Computed values

formula	space group	system	experiment	method	remark	result
rhombohedral U4BN3	R-3m	-	-	DFT (r2SCAN)	-	largest local moment 1.30 μB; Js 0.00 T; magnitude of the spin polarisation P at the Fermi energy 0.0 %; magnetic energy difference ΔE = E_other − EFM (lowest-energy other order) -7 meV per magnetic atom
Cu3Au-type VIr3	-	-	-	DFT (r2SCAN)	-	bulk elastic modulus 349 GPa
WO3	C2	-	WO3 (P21/c): smallest direct gap = 3.5 eV (direct optical gap, photoelectrochemical)	r2SCAN+rVV10	-	computed smallest direct band-gap energy Eg,dir 2.17 eV
TlInS2	R-3m	-	-	rev-vdW-DF2	-	formation energy -0.59 eV atom⁻¹
trigonal MgV2F6	P-31m	-	-	r2SCAN+U	-	formation energy -3.25 eV atom⁻¹
triclinic Hg3O2Cl2	P-1	-	-	r2SCAN+rVV10	-	net magnetization 0.00 Bohr magnetons per atom
hexagonal MgMn3Fe3SiP3	P-6m2	-	-	DFT-PBE	-	net magnetization 0.79 Bohr magnetons per atom
orthorhombic Mg3SbAs	Cmmm	-	-	r2SCAN+rVV10	-	cell volume per atom 25.7 Å3/atom
orthorhombic GaPO4	Cmcm	-	GaPO4 (P3121): volume = 12.74 Å³/atom (293 K, diffraction)	DFT-PBE	-	cell volume per atom 10.8 Å3/atom
monoclinic Re5RuB2	Cm	-	-	DFT (r2SCAN)	-	cell volume per atom 12.2 Å3/atom
monoclinic Gd2W3O12	-	-	-	r2SCAN+U	the magnetic order is undecided	net magnetization 0.82 Bohr magnetons per atom
MgMn4ZnAs4	I-42m	-	-	DFT (r2SCAN)	-	cell volume per atom 20.9 Å3/atom
cubic Cs2KAgCl6	Fm-3m	-	-	r2SCAN+rVV10	-	net magnetization 0.00 Bohr magnetons per atom
monoclinic LaMnSiN3	Cm	-	-	hybrid DFT (HSE06)	-	net magnetization 0.00 Bohr magnetons per atom
EuVO3	Pnma	-	-	DFT-PBE	-	cell volume per atom 11.5 Å3/atom
hexagonal YHS	P-6m2	-	-	r2SCANh	-	formation energy -1.81 eV atom⁻¹
orthorhombic CsLiCd2Te3	P2221	-	-	r2SCAN+rVV10	-	cell volume per atom 34.0 Å3/atom
MnMo(BO3)2	R-3	-	-	r2SCAN+U	-	formation energy -2.38 eV atom⁻¹
lanarkite (Pb2O(SO4))	-	-	formation enthalpy = -1182 kJ/mol (lanarkite, 298 K)	r2SCAN+rVV10	-	formation energy -1.57 eV atom⁻¹
triclinic Cs3NiO2(CO3)	P-1	transition: Curie	-	r2SCAN+U fit to orders	-	Curie–Weiss temperature ΘCW from exchange parameters fitted to magnetic orderings 14 K
tetragonal GdCo2P2	I4/mmm	-	-	DFT (r2SCAN)	-	largest local moment 7.01 μB; Js 1.44 T; magnitude of the spin polarisation P at the Fermi energy 10 %; magnetic energy difference ΔE = E_other − EFM (lowest-energy other order) 3 meV per magnetic atom
belloite (Cu(OH)Cl)	-	-	-	r2SCAN+rVV10	-	net magnetization 0.00 Bohr magnetons per atom
cubic LiCu2Ge	Fm-3m	-	-	derived from the RPA on formation and cohesion (on PBEsol's orbitals)	-	E_form(RPA) normalised by the number of Li atoms -0.80 eV
Sr2N2(CN2)	C2/m	no spin	-	DFT (r2SCAN)	-	formation energy -0.74 eV atom⁻¹
orthorhombic Cs2CdZn3Bi4	Ibam	-	-	r2SCAN+rVV10	-	cell volume per atom 32.4 Å3/atom
orthorhombic Cd(NH2)I	Pmm2	-	-	r2SCAN+rVV10	-	formation energy -0.42 eV atom⁻¹
tetragonal Ta4MoC5	I4/m	compare: mixture	-	DFT (LDA)	-	V0 (LDA) 10.61 Å3/atom; formation energy in the local density approximation -0.537 eV atom⁻¹
hexagonal Rb2BaAs2	P63/mmc	-	-	hybrid DFT (HSE06)	-	computed band gap Eg 0.76 eV
rhombohedral KIr3Te6	R-3	spin-restricted	-	r2SCAN+rVV10	-	cell volume per atom 31.9 Å3/atom
MnV2O7	R-3	-	-	DFT (r2SCAN)	-	formation energy -2.33 eV atom⁻¹
cubic Rb2IrCl6	Fm-3m	-	formation enthalpy = -290.9 kcal/mol (298 K)	r2SCAN+rVV10	-	formation energy -1.52 eV atom⁻¹
tetragonal perovskite PbVO3	-	-	-	DFT (r2SCAN)	-	ρ 7.44 g/cm³; formation energy with respect to competing phases 25 meV/atom; cohesive energy 5.33 eV atom⁻¹